| formula | space group | system | functional | calculated energy band gap [eV] | experiment |
|---|---|---|---|---|---|
| CS2 | Cmce | - | HSE06+D3 | 4.26 | - |
| Ba4Pt | Pm-3m | +1.5% biaxial strain in the (001) plane | r2SCAN-L | 0.00 | - |
| monoclinic ZnPb2O2Cl2 | C2/m, monoclinic | +3% biaxial strain in the (001) plane | HSE06 | 3.41 | - |
| orthorhombic Ge3Si5 | Pmm2, orthorhombic | - | r2SCAN0 | 1.64 | - |
| orthorhombic TaLaN2O | Fmmm, orthorhombic | - | B3PW91 | 1.98 | TaLaN2O (C2/m): band gap = 1.99 eV (powder, diffuse reflectance) |
| tetragonal CuSrS2 | P4/mmm, tetragonal | - | HSE06 | 0.00 | - |
| Sr3WS6 | C2/m | - | SCAN0 | 1.88 | - |
| tetragonal lithium metaarsenite | P4/nmm, tetragonal | - | HSE06+D3 | 1.80 | - |
| C6H3I2NSe3 | P-1 | - | N12-SX | 0.94 | - |
| triclinic C8H7BrO2 | P-1, triclinic | -1% biaxial strain in the (001) plane | HSE06+D3(BJ) | 3.33 | - |
| rhombohedral Al2Au2Mg2Sr | R-3m, rhombohedral | - | HSE06 | 0.00 | - |
| scheelite calcium tungsten oxide | - | - | HSE06 | 5.74 | - |
| β-tin | I41/amd, tetragonal | +2.4% uniaxial strain along [001], other dimensions held | SCAN | 0.00 | unstrained Sn (I41/amd): band gap = 0 eV (a metal, no gap) |
| cubic calcium indate | Fd-3m, cubic | - | HSE06 | 3.58 | CaIn2O4 (Pnma): band gap = 3.2 eV (powder, approximate, RuO2-loaded photocatalyst) |
| tetragonal PbBa3S4 | P4/mmm, tetragonal | - | DD-PBE0 | 2.27 | - |
| RuNi2Pt2Pd | P4/mmm | -1% biaxial strain in the (001) plane | LDA | 0.00 | - |
| tetragonal MgCoGe | P4/nmm, tetragonal | on the lattice of CoGaGe | r2SCAN | 0.00 | - |
| Ag2In5 | C2/m | - | HSE06 | 0.00 | - |
| orthorhombic Hg8SeTe7 | Pmm2, orthorhombic | - | HSE06 | 0.00 | - |
| trigonal MoWAs2Br2 | P3m1, trigonal | +1% biaxial strain in the (0001) plane | DSH | 0.92 | - |
| orthorhombic SnCoFeCuGe | Pmma, orthorhombic | spins parallel | HSE06 | 0.00 | - |
| monoclinic Bi2SrO4 | C2/m, monoclinic | -3% biaxial strain in the (100) plane | HSE06+D3 | 3.94 | - |
| trigonal Sn2Pb4S3Te3 | P3m1, trigonal | - | TASK | 0.88 | - |
| FeCoC | P2/m | spins parallel | LDA | 0.00 | - |